First-principles data

| compound | space group | system | observed | functional | remark | result |
|---|---|---|---|---|---|---|
| TiVO4 | I-4m2 | (100) face, 3.7 Å thick layer | - | SevenNet-l3i5 (machine-learned potential) | - | surface energy 0.45 J m⁻² |
| lithium aluminium oxide (LiAlO2) | P4/mmm | - | - | MACE-MPA-0 (machine-learned potential) | - | polycrystalline shear modulus in the Voigt-Reuss-Hill approximation 156.9 GPa; polycrystalline Young's modulus (Hill) 368.4 GPa; C11 372.8 GPa; C12 27.98 GPa; C13 95.58 GPa; C33 571.3 GPa |
| wurtzite ZnS | P63mc | under -0.5% of biaxial strain in the (0001) plane | unstrained ZnS (P63mc): band gap 3.87 eV | RPBE | - | calculated widest band gap in the vicinity of the Fermi level 2.568 eV; calculated energy gap between occupied and unoccupied states 2.568 eV |
| ilmenite-type magnesium metagermanate | - | (0001) face, 9.3 Å thick layer | - | PBE | - | electron affinity χ 2.14 eV |
| ordered Hf0.25Zr0.75N | R-3m | substitutional tungsten on the zirconium site (WZr) (site 2 of 2), substitution level 1/12 | - | PET-MAD-S 1.6 (machine-learned potential) | - | substitution energy E_sub 4.61 eV |
| SnSi4Ge5 | Cm | neutral Si vacancy (site 3 of 4), 30-atom cell | - | PBEsol | - | electronic density of states near the Fermi level (within about 0.4 eV) 0.211 states/eV per atom |
| Ca2Cl3Br | P-6m2 | (11-20) surface, 9.4 Å film | - | PBEsol | - | calculated electronic band gap 4.15 eV |
| Cu2Al3 | C2/m | (010) face, 4.4 Å thick layer | - | PBE+D3(BJ) | doubtful: it includes the strain energy of another functional's geometry | surface energy 1.71 J m⁻² |
| ordered Ga0.5Al1.5S3 | R3 | - | - | PBE | - | unit-cell parameter a 6.107 Å; unit-cell edge length c 16.54 Å |
| ordered Zr0.5Ti0.5W6 | Cmmm | - | - | TPSS | - | electronic density of states near the Fermi level (within about 0.4 eV) 0.586 states/eV per atom |
| ZrSn2SeS5 | - | two-dimensional structure | - | PBE | - | electron band mass 0.65 m0 |
| InGaPSb | R3m | - | - | PBE | - | V/N 28.4 Å³/atom |
| Al3BAs4 | R3m | (11-20) face, 7.7 Å thick layer | - | PBE | - | calculated direct band gap 1.050 eV |
| CuAlNCl | P3m1 | (11-20) face, 9.7 Å thick layer | - | PBE+D3 | - | ionization energy 5.05 eV |
| Ti2SnN3Br | P4/mmm | (110) face, 6.5 Å thick layer | - | PBEsol | - | WF 4.93 eV |
| Pd2PtNi5 | P4/mmm | substitutional iron on the palladium site (FePd), Fe doping level: 25% | - | PBEsol | - | electronic density of states near the Fermi level (within about 0.4 eV) 1.320 states/eV per atom; spin polarization near EF -51.47 %; total spin magnetic moment of the cell 10.96 Bohr magnetons; largest atomic spin magnetic moment 2.874 Bohr magnetons |
| B2 MgAu | Pm-3m | - | volume 17.48 Å³/atom (diffraction) | LDA | - | V/N 16.7 Å³/atom |
| ordered Ta0.5Nb0.5P | Imm2 | (010) face, 6.7 Å thick layer | - | LDA | doubtful: it includes the strain energy of another functional's geometry | surface energy 3.11 J m⁻² |
| Ga5P3AsSb | Cm | neutral Ga vacancy (site 5 of 5), 30-atom cell | - | r2SCAN | doubtful | total spin magnetic moment of the cell 0.248 Bohr magnetons; largest atomic spin magnetic moment 0.033 Bohr magnetons |
| Ba2TiSnO6 | Fm-3m | Ni substituting for Sn, 1 in 4 | - | PBE | - | unit-cell parameter a 8.139 Å; average of the 6 shortest interatomic distances from the doping site 2.000 Å; relative change in volume per atom -2.125 % |
| ordered Al0.75Ga0.25Te0.5Se0.5 | P3m1 | - | - | LDA | - | V/N 26.5 Å³/atom |
| Hf5SiN8 | F-43m | neutral antisite silicon on the nitrogen sublattice (SiN) (next to 4 Hf), supercell size: 28 atoms | - | PBE | doubtful | total spin magnetic moment of the cell 0.100 Bohr magnetons; largest atomic spin magnetic moment 0.026 Bohr magnetons |
| TiCoNiSi2 | I-4m2 | - | - | PBE | doubtful: it includes the strain energy of another functional's geometry | formation energy from the elements -0.61 eV/atom |
| HfGeO4 | I41/a | Bi substituting for Ge, 1 in 4 | - | PBE | - | unit-cell parameter a 5.022 Å; unit-cell edge length c 10.71 Å; average of the 4 shortest interatomic distances from the doping site 2.121 Å; relative change in volume per atom 5.737 % |
| Cu3Au-type ZrIr3 | - | - | - | PBE | - | electronic density of states near the Fermi level (within about 0.2 eV) 0.710 states/eV per atom; average Fermi velocity 4.989 10⁵ m/s |
| AgLiCl2 | R-3m | (10-10) face, 8.6 Å thick layer | - | revTPSS | - | ionization energy 5.89 eV |
| GeSi2 | P3m1 | substitutional aluminum on the silicon site (AlSi) (next to 4 Si), substitution level 1/16 | - | LDA | - | substitution energy E_sub 0.81 eV |
| δ3-molybdenum mononitride | - | - | - | r2SCAN | - | electronic density of states near the Fermi level (within about 0.4 eV) 0.381 states/eV per atom |
| nickel monosilicide (NiSi) | Pmmn | (010) face, 13.1 Å thick layer | NiSi (Pnma): work function 4.82 eV | PBEsol | - | WF 4.90 eV |
| Sn3C2Ge | P3m1 | neutral Cu interstitial, 24-atom cell, from the pure elements | - | PBEsol | doubtful: it includes the strain energy of another functional's geometry | defect formation energy 0.97 eV |
| PtCu | - | (11-20) film, about 10 Å thick ({110} on the underlying cubic axes) | - | PBE | doubtful | electronic density of states near the Fermi level (within about 0.2 eV) 0.592 states/eV per atom |
| tetrataenite (NiFe) | - | neutral vacant iron site (VFe), (001)-oriented, in-plane biaxial strain of -4.5%, supercell size 32 atoms | - | PBEsol | - | electronic density of states near the Fermi level (within about 0.4 eV) 0.972 states/eV per atom; spin polarization near EF -18.99 %; total spin magnetic moment of the cell 44.84 Bohr magnetons; largest atomic spin magnetic moment 2.592 Bohr magnetons |